## orthorhombic ScSbO4 in Cmmm
WC results
calculated VBM–CBM gap: 1.38 eV

## Ga2B2N3As in Pmm2, at 1 GPa
DFT (LDA) results
effective mass of electrons: 0.23 mₑ

## rhombohedral Cd5SSe4 in R3m
MACE-MPA-0 (machine-learned potential) results
lowest ω_opt(Γ) (< 0 if imaginary): 23.25 cm-1

## alpha-trizinc diphosphide, uniaxially strained by +1.6% along [100], zero transverse strain
SevenNet-l3i5 (machine-learned potential) results
ΔE vs. the undeformed cell: 1.509 meV per atom
axial stress under uniaxial loading (tensile positive): 1.567 GPa

## L10 NiCu, biaxial ε∥ = +1.5%, (100) plane
EAM (force field) results
lowest ω_opt(Γ) (< 0 if imaginary): 171.7 cm-1

## β′-AgZn
DFT-PBEsol results
remark: without LO-TO splitting
highest Γ-point phonon frequency: 161 cm-1

## monoclinic KInP2Te7 in C2
DFT-r2SCAN results
remark: doubtful: it includes the strain energy of another functional's geometry
heat of formation: -0.12 eV/atom

## monoclinic HfMoV2S8 in P2/m
DFT-r2SCAN results
N(E) within ~0.4 eV of EF: 0.616 states/eV per atom

## spinel cobalt rhodium oxide
DFT-r2SCAN results
V/N: 11.0 A^3/atom

## monoclinic Pd2GeSi in P21/m
MACE-MPA-0 (machine-learned potential) results
V/N: 15.5 A^3/atom

## ZrGeSi2O8 in C2/m, +1.6% biaxial strain in the (001) plane
DFT-PBE results
calculated VBM–CBM gap: 2.94 eV

## cubic Ag2NiSn in Fm-3m
DFT (LDA) results
N(E) within ~0.2 eV of EF: 0.563 states/eV per atom
Fermi-surface average of vF: 5.644 10⁵ m/s

## monoclinic InGaAl4N6 in Cm
DFT-PBE results
a-axis length: 11.83 Å
b-axis length: 3.206 Å
c-axis length: 7.613 Å
ρ_calc: 4.476 g/cc
average nearest-neighbor distance: 1.923 Å
conventional unit-cell parameter β: 104.7 degrees

## orthorhombic Mn2Ni2N in Cmmm, at p = 6 GPa
PW91 results
N(E) within ~0.2 eV of EF: 0.736 states/eV per atom
electron spin polarization in an energy window around EF: -27.47 %
largest on-site spin moment: 2.521 Bohr magnetons

## CuInSe2 in P-4m2, -1% biaxial strain in the (001) plane
DFT-PBEsol results
remark: without LO-TO splitting
highest Γ-point phonon frequency: 211 cm-1
measured: unstrained CuInSe2 (I-42d): highest zone-centre phonon 212 cm⁻¹ (unpolarised far-infrared reflectivity)

## B2 CoFe, +2% [111] uniaxial strain
DFT-PBEsol results
net magnetic moment μ: 2.24 μB/atom
measured: unstrained CoFe (Pm-3m): saturation moment per atom 2.4 μB (nearly complete atomic order)